{"compound": "S2SeZn3", "space_group": "P3m1", "system": "+1.5% biaxial strain parallel to (0001)", "method": "DFT-r2SCAN", "unit cell dimension a [Å]": 3.932, "cell parameter along the c axis [Å]": 18.82, "volumetric mass density [g/cc]": 4.470, "average nearest-neighbour interatomic distance [Å]": 2.363, "shortest Se–X distance (X in the first shell) [Å]": 2.428, "longest Se–neighbour distance in the first coordination sphere [Å]": 2.454}
{"compound": "PbSnSe2", "space_group": "R-3m", "method": "DFT (LDA)", "lowest Γ-point phonon frequency excluding acoustic modes (imaginary reported as negative) [cm⁻¹]": 28.52}
{"compound": "SnAs2Se2Te2", "system": "sheet, on the lattice of SnSb2Se2Te2", "method": "rVV10", "average nearest-neighbour interatomic distance [Å]": 2.890, "thickness excluding van der Waals radii [Å]": 10.38, "⟨dNN⟩ (As site, 6-fold coordination) [Å]": 2.932}
{"compound": "MnNi2Si", "space_group": "Fm-3m", "method": "optB86b-vdW", "density of states within about 0.2 eV of the Fermi energy [states/eV per atom]": 0.696, "mean carrier speed at the Fermi energy [10⁵ m/s]": 3.848, "spin polarization near the Fermi level [%]": -29.97, "largest local magnetic moment (spin contribution) [Bohr magnetons]": 3.213}
{"compound": "ordered ZnS0.4Se0.2Te0.4", "space_group": "R3m", "method": "DFT (LDA)", "orientationally averaged effective hole mass (harmonic average) [mₑ]": 0.228}
{"compound": "BaInSi2Zr", "space_group": "Cmmm", "method": "DFT-PBE", "density of states within about 0.2 eV of the Fermi energy [states/eV per atom]": 0.405}
{"compound": "TaVSe5", "space_group": "I4mm", "system": "at 2 GPa", "method": "DFT-PBEsol", "volume [Å³/atom]": 35}
{"compound": "hcp Ru", "system": "external pressure of 4 GPa", "method": "GFN1-xTB (tight binding)", "volume [Å³/atom]": 14, "expt.": "Ru (P63/mmc) at ambient pressure: volume 13.57 Å³/atom (diffraction)"}
{"compound": "PSbSr3", "space_group": "Pmm2", "method": "DFT-PBEsol", "volume [Å³/atom]": 40}
{"compound": "B2CoFe", "space_group": "P21/m", "method": "MACE-MPA-0 (machine-learned potential)", "lowest Γ-point phonon frequency excluding acoustic modes (imaginary reported as negative) [cm⁻¹]": 173.4}
{"compound": "SnTe4W", "space_group": "P-6m2", "method": "optB88-vdW", "remark": "doubtful: the k-mesh, or the interpolation on it, may be too coarse", "density of states within about 0.2 eV of the Fermi energy [states/eV per atom]": 0.388}
{"compound": "ordered NiGe0.25Si0.75", "space_group": "R3", "method": "PET-OMat-S (machine-learned potential)", "c44 [GPa]": 24.85}
{"compound": "I2Te", "space_group": "P42/mnm", "system": "external pressure of 2 GPa", "method": "PBE+D3(BJ)", "volume [Å³/atom]": 41}
{"compound": "GeSi5", "space_group": "P3m1", "system": "external pressure of 4 GPa", "method": "GW (G₀W₀@PBE)", "computed min. direct gap [eV]": 1.904}
{"compound": "ordered Hf0.25Zr0.75S0.5Se1.5", "space_group": "Pm", "system": "uniaxial ε_[010] = +3%, ε⊥ = 0", "method": "PBE+D3(BJ)", "strain energy [meV per atom]": 7.555, "σ (uniaxial, tension positive) [GPa]": 3.354}
{"compound": "CaCl2", "space_group": "Fm-3m", "method": "DFT-r2SCAN", "volume [Å³/atom]": 25, "expt.": "CaCl2 (Pnnm): volume 28.09 Å³/atom (diffraction)"}
{"compound": "ordered MoSe0.5Te1.5", "space_group": "P3m1", "method": "HSE06@PBE", "computed min. direct gap [eV]": 1.240}
{"compound": "CaNa2O4Si", "space_group": "I-42m", "method": "DFT-PBEsol", "computed band gap [eV]": 3.8}
{"compound": "S2Ti", "space_group": "P-3m1", "method": "DFT (LDA)", "density of states within about 0.2 eV of the Fermi energy [states/eV per atom]": 0.209, "mean carrier speed at the Fermi energy [10⁵ m/s]": 3.526, "arithmetic mean of the Voigt and Reuss shear moduli [GPa]": 41.79, "polycrystalline Young's modulus (Hill) [GPa]": 100.6, "c11 [GPa]": 160.2, "c12 [GPa]": 32.96}
{"compound": "cubic HfO2", "space_group": "Fm-3m", "method": "DFT-r2SCAN", "electron band mass [mₑ]": 0.85}
{"compound": "NbRu3Al2", "space_group": "P-3m1", "method": "DFT (LDA)", "density of states within about 0.2 eV of the Fermi energy [states/eV per atom]": 0.464}
{"compound": "Pd", "space_group": "Fm-3m", "method": "r2SCAN+rVV10", "bulk modulus B0 [GPa]": 196, "expt.": "bulk modulus 180.8 GPa (fcc)"}
{"compound": "PbMgSSe", "space_group": "R3m", "method": "BLYP", "remark": "without LO-TO splitting", "maximum zone-center phonon frequency (no LO-TO splitting) [cm⁻¹]": 309}
{"compound": "HfSeTe", "system": "isolated sheet", "method": "DFT-r2SCAN", "in-plane ⟨Y2D⟩ [N/m]": 61.68}
{"compound": "Cs2PbSnBr6", "space_group": "Fm-3m", "method": "HSE06@PBE", "computed band gap [eV]": 1.5}
{"compound": "ordered In0.25Ga0.75Te", "space_group": "P3m1", "method": "PBE+D3(BJ)", "unit cell dimension a [Å]": 4.124, "cell parameter along the c axis [Å]": 16.90, "volumetric mass density [g/cc]": 5.564, "average nearest-neighbour interatomic distance [Å]": 2.627, "shortest Ga–X distance (X in the first shell) [Å]": 2.451, "longest Ga–neighbour distance in the first coordination sphere [Å]": 2.698}
{"compound": "Li2PbSn", "space_group": "P4/mmm", "system": "-3% uniaxial strain parallel to [110]", "method": "MACE-MPA-0 (machine-learned potential)", "volume [Å³/atom]": 22}
{"compound": "beta′-RuTa", "method": "DFT-PBEsol", "volumetric mass density [g/cc]": 15.11, "average nearest-neighbour interatomic distance [Å]": 2.729, "unit cell dimension a [Å]": 3.024, "cell parameter along the c axis [Å]": 3.390, "⟨dNN⟩ (Ta site, 14-fold coordination) [Å]": 2.908, "expt.": "density 14.83 g/cm³ (L1_0), a = 3.155, c = 3.206 Å (diffraction)"}
{"compound": "ordered CdSe0.5Te0.5", "space_group": "R3m", "system": "+3% biaxial strain parallel to (0001)", "method": "vdW-DF2", "lowest Γ-point phonon frequency excluding acoustic modes (imaginary reported as negative) [cm⁻¹]": 27.34}
{"compound": "ordered TlIn0.5Ga0.5Se2", "space_group": "I-42m", "method": "DFT-PBEsol", "unit cell dimension a [Å]": 7.956, "cell parameter along the c axis [Å]": 6.607, "volumetric mass density [g/cc]": 7.219, "average nearest-neighbour interatomic distance [Å]": 2.687}
{"compound": "NbO4V", "space_group": "Cmmm", "system": "+3% biaxial strain parallel to (001)", "method": "DFT-PBEsol", "magnetic moment per atom [μ_B/atom]": 0.3}
{"compound": "Ba3HfO9Ti2", "space_group": "Amm2", "method": "DFT-HSE06", "computed min. direct gap [eV]": 4.447}